Calculated properties

Compound  Symmetry  Case  Functional  Remark  Result  observed
MgV2O4  #160  v_Mg^{×} center (4-fold site), supercell size: 28 atoms  DFT-PBEsol  -  density of states within about 0.4 eV of the Fermi level 0.593 states/eV per atom; spin polarisation near the Fermi level 81.08 %; net spin moment of the cell 13.98 μB; largest spin moment on one atom 1.534 μB  -
CaMgAu2  #123  (110) slab, film thickness 7.2 Å  DFT-HSE06  doubtful: it includes the strain energy of another functional's geometry  surface energy 0.7 J/m²  -
RbLiSnBr6  #149  -  DFT-r2SCAN  -  electron effective mass 0.85 electron masses  -
ordered Ba0.25Ca0.75Se  #123  (110) slab, film thickness 12.2 Å  DFT-PBEsol  -  theoretical smallest direct gap 1.816 eV  -
Pt5NiAl9  #156  Ni_Al^{×} center (site 3 of 9), pure-element reservoirs, 45-atom supercell  r2SCAN+rVV10  -  formation energy 2.1 eV  -
RhClI2  C2/m  -  HSE06+D3  -  theoretical smallest direct gap 2.223 eV; hole mass (harmonic mean over directions) 1.184 m_e  -
SnI2O6F2  #4  sheet, thickness of 2 layers  HISS  -  theoretical band gap 5.6 eV  bulk SnI2O6F2 (P21): band gap = 4.08 eV
Ru4Rh3Ni  #187  -  vdW-DF3-opt1  -  density of states within about 0.4 eV of the Fermi level 1.204 states/eV per atom  -